When Zn3Al in R-3m is calculated with GGA-PBEsol, the computed band gap Eg is 0.00 eV.
When Te incorporated on the I sublattice (site 1 of 4) in monoclinic rubidium iron iodide (Rb2FeI4) in P2_1, no. 4 (1 in every 16 substituted) is calculated with r2SCAN+rVV10, the computed width of the largest electronic gap close to EF is 0.573 eV and the computed gap between the highest occupied and lowest unoccupied levels is 0.573 eV.
We ran GGA-PBEsol on Fe incorporated on the Ni sublattice (next to 1 Ge and 11 Ni) in tetragonal nickel germanide (Ni8Ge) in I4/mmm, no. 139 (1 in every 24 substituted) and found that its electronic density of states near the Fermi level (within about 0.4 eV) is 1.323 states/eV per atom, its spin polarisation in the vicinity of the Fermi level is -31.52 %, its cell spin magnetic moment is 9.837 μB and its largest atomic spin magnetic moment is 2.687 μB.
We ran GGA-PBEsol on Br incorporated on the S sublattice (site 2 of 2) in triclinic Y6As2PS3 in P-1, no. 2 (1 in every 9 substituted) and found that its substitutional energy is 1.81 eV.
We ran MS-PBEl on cubic La-Y-Ag-Cu compound LaYAgCu in F-43m, no. 216 (remark: doubtful: it includes the strain energy of another functional's geometry) and found that its enthalpy of formation is -0.24 eV per atom.
When orthorhombic perovskite BaHfS3(001) (film thickness 13.8 Å) is calculated with r²SCAN, the EA is 4.51 eV.
We ran r2SCAN+rVV10 on tetragonal Cu-Al compound CuAl7 in P4/mmm, no. 123 and found that its electronic density of states near the Fermi level (within about 0.4 eV) is 0.343 states/eV per atom.
We ran SevenNet-0 (machine-learned potential) on Co incorporated on the Ir sublattice (4-fold site) in tetragonal magnesium iridium gallium boride (Mg2Ir5GaB2) in P4/mbm, no. 127 (1 in every 20 substituted) and found that its substitutional energy is 0.12 eV.
When tetragonal yttrium iron gallium carbide (YFe2Ga2C) in P4/mmm, no. 123 is calculated with PBEsol+DMFT, the largest persistent d-electron local moment in the paramagnet is 0.451 μB and the largest equal-time local magnetic moment of any d shell is 1.787 μB.
We ran r²SCAN on a neutral La antisite on the Sr site (site 2 of 2) in monoclinic sodium strontium lanthanum sulfide (NaSr2LaS4) in P2/m, no. 10 (32-atom supercell) and found that its mean radial displacement of the defect's first coordination shell (positive outward) is -0.066 angstrom and its largest atomic shift in the host crystal is 0.074 angstrom.
When Se incorporated on the Te sublattice in trigonal Ca2TeCl2 in P-3m1, no. 164 (1 in every 6 substituted) is calculated with DD-r2SCANH (remark: doubtful: the cells may differ in a second way, such as a distortion that only some of them made, so their differences needn't come from the stated change), the computed width of the largest electronic gap close to EF is 4.305 eV and the computed gap between the highest occupied and lowest unoccupied levels is 4.305 eV.
We ran r²SCAN on Zn incorporated on the Ga sublattice in tetragonal Fe-Ni-Ga compound FeNiGa2 in P4/mmm, no. 123 (1 in every 16 substituted) and found that its substitutional energy is 0.15 eV.
When a (100)-oriented film of Ir-Ni compound Ir3Ni (t ≈ 8 Å, outermost Ir atoms replaced with Ru) is calculated with HSE, the computed band gap Eg is 0.00 eV.
We ran evGW0@r2SCAN on trigonal ordered Ga0.5Al0.5P0.5As0.5(11-20) in P3m1, no. 156 (film thickness 3.9 Å) and found that its computed band gap Eg is 3.83 eV.
We ran r2SCAN+rVV10 on Pb incorporated on the Ge sublattice in β-MoGe2 (1 in every 18 substituted) and found that its substitutional energy is 2.04 eV.
When Ta incorporated on the Ca sublattice in cubic antiperovskite Ca3GeO in Pm-3m, no. 221 (1 in every 24 substituted) is calculated with HISS, the computed width of the largest electronic gap close to EF is 0.528 eV, the computed gap between the highest occupied and lowest unoccupied levels is 0.528 eV, the cell spin magnetic moment is 3 μB and the largest atomic spin magnetic moment is 1.509 μB. In experiments on Ca3GeO (Imma), the optical gap is 0.8 eV (from a Tauc plot for a direct gap, at room temperature, by diffuse reflectance, on a pressed powder).